DFT results

MoNi$_{2}$Si$_{2}$ (P4/mbm, No. 127) by DFT (PBEsol) -> calculated electronic band gap 0.00 eV
B3N2P (I-4m2) by r2SCAN meta-GGA (remark: without LO-TO splitting) -> top zone-centre optical mode 1050 cm⁻¹
HfFe$_{2}$Pd$_{9}$ (P-3m1, No. 164) by MACE-MPA-0 (machine-learned potential) (remark: not the ground state) -> bulk modulus B$_{0}$ 170 GPa
B19 WIr, +1.5% biaxial strain in the (100) plane, other dimensions held by DFT (PBEsol) -> min. optical phonon freq. at Γ (imag. as negative) 96.76 cm⁻¹
SrO$_{2}$ (C2/c, No. 15), -1.5% biaxial strain in the (001) plane by DFT (PBEsol) (remark: without LO-TO splitting) -> top zone-centre optical mode 901 cm⁻¹; vs experiment: unstrained SrO2 (I4/mmm): highest zone-centre phonon 865 cm⁻¹ (powder, Raman)
xenotime YPO$_{4}$ (I4$_{1}$/amd, No. 141) by r2SCAN meta-GGA -> E$_{f}$ -3.36 eV per atom
ZrPtGe (F-43m, No. 216) by DFT (PBEsol) -> average electron effective mass 1.11 m0
In$_{5}$Ga$_{2}$P$_{5}$As$_{2}$ (R3m, No. 160), at 2 GPa by r2SCAN meta-GGA (remark: without LO-TO splitting) -> top zone-centre optical mode 378 cm⁻¹